Simulation summary

Ac2O3 (P-3m1) by AM05 -> computed band gap 3.58 eV
In2AlGaTe4 (I-42m) by evGW0@r2SCAN -> computed band gap 0.54 eV
Sr2SnO4 (Pbam), on the lattice of Ca2SnO4 by DD-RSH-CAM -> computed band gap 6.24 eV [experiment: unstrained Sr2SnO4 (Cmce): optical gap = 4.6 eV (roughly, at an unstated temperature, by optical absorption)]
Sc3ZnAl2 (P4/mmm) by DFT-PBEsol -> computed band gap 0.00 eV
LaRh2In2B (P4/mmm), on the lattice of LaCo2In2B by DFT-HSE06 -> computed band gap 0.00 eV
post-perovskite MgSiO3 by revPBE0 -> computed band gap 7.74 eV [experiment: MgSiO3 (enstatite, Pbca): band gap = 8.8 eV (300 K, normal-incidence specular reflectance)]
GaBAs2 (P3m1), (0001)-plane biaxial strain: +1.2% by DFT-PBEsol (remark: doubtful: the gap is so narrow that the bands may be crossed or inverted) -> computed band gap 0.06 eV
KPtO6I (P312), +1.5% biaxial strain in the (11-20) plane by DFT-PBEsol -> computed band gap 1.93 eV
YPdZnSi2 (I-4m2) by r2SCAN+SOC -> computed band gap 0.00 eV
Rh2PdAuNi4Ge4 (I4mm), ε_biax = +1.6% in the (001) plane, all other strains zero by r2SCAN+SOC -> computed band gap 0.00 eV
YCr2Ga2C (P4/mmm) by rMS-RPBEl -> computed band gap 0.00 eV
GaBNAs (P-6m2) by HSE06+D3(BJ) -> computed band gap 0.42 eV
scheelite-type ZrSiO4, at 10 GPa by DD-RSH-CAM -> computed band gap 7.71 eV [experiment: ZrSiO4 (phase not stated) at ambient pressure: band gap = 6.5 eV]
AuCu4Sn (F-43m) by DFT-PBEsol -> computed band gap 0.00 eV
Ca3MgCu2 (P4/mmm) by r2SCAN+D3(BJ) -> computed band gap 0.00 eV
In4SiGeS2Te4 (Amm2), at 1.5 GPa by DFT-r2SCAN -> computed band gap 0.00 eV
Zr2TiSb (P4/mmm) by r2SCAN+D3(BJ)-ATM -> computed band gap 0.00 eV
InSeH (P1) by evGW0@r2SCAN -> computed band gap 2.49 eV
Li2HgCl3I (P1) by DFT-HSE06 -> computed band gap 3.47 eV
HfZrO (P3m1) by DFT-HSE06 -> computed band gap 0.00 eV
Mg5ZnO6 (P-3m1) by DFT-HSE06 -> computed band gap 5.37 eV
Pb3CdSSe3 (R3m) by revPBE0 -> computed band gap 1.60 eV
Hf3S2Se2Te2 (P3m1), (0001)-plane biaxial strain: -0.75% by rVV10 -> computed band gap 0.00 eV
BaAgBiS3 (P21/m) by r2SCANh -> computed band gap 1.94 eV